Within GGA-PBEsol, LiMgHgP (F-43m) is found to have a cell volume per atom of 17.7 Å3/atom.

Rb2Au2SeTe (Amm2) was studied in r2SCANh+SOC, where its cell volume per atom equals 35.9 Å3/atom.

Experimentally, PbO (P4/nmm) at ambient pressure has a volume of 19.83 Å³/atom (295 K, diffraction). Within r2SCAN+rVV10, PbO (lead(II) oxide) (Pnma) (at 2 GPa) is found to have a cell volume per atom of 17.7 Å3/atom.

KRbSb2Sn2 (P4mm) was studied in GGA-PBEsol, where its cell volume per atom equals 37.8 Å3/atom.